Calculated properties

* monoclinic W3Se4STe (space group Cm), at 4 GPa: r2SCAN+D3(BJ) lattice constant a 12.74 Å, lattice constant b 3.283 Å, lattice constant c 9.982 Å, density 9.675 g/cm³, mean distance to the nearest neighbour 2.493 Å, shortest distance from Te to its first shell of neighbours 2.693 Å
* monoclinic Hf5Ta2 (space group C2/m): SevenNet-0 (machine-learned potential) lowest optical phonon at the zone centre (negative if imaginary) 52.04 cm⁻¹
* rhombohedral Ga2Mg3O6 (space group R3m): hybrid DFT (HSE06) bulk modulus 161 GPa
* orthorhombic Al2BaB2O7 (space group Cmcm): r2SCAN+rVV10 hole mass (harmonic mean over directions) 2.392 m_e
* orthorhombic In2AgAu2Ni3 (space group Amm2): DFT (r2SCAN) volume 15.6 Å³/atom
* rhombohedral Pt3Pd3Co (space group R3m), spins alternating (11-20) planes: DFT-PBEsol volume 14.3 Å³/atom
* rhombohedral H4MnAs3NS6 (space group R3), +1.5% biaxial strain in the (0001) plane: r2SCAN+rVV10 volume 18.0 Å³/atom; vs measured: unstrained H4MnAs3NS6 (R3): volume 17.63 Å³/atom (93 K, diffraction)
* tetragonal Ga4Li3NiCa2 (space group P-4m2): MACE-MPA-0 (machine-learned potential) shear modulus (Hill average) 14.90 GPa, Young's modulus (Hill average) 39.42 GPa, elastic constant C11 64.08 GPa, elastic constant C12 14.28 GPa, elastic constant C13 31.29 GPa, elastic constant C33 51.97 GPa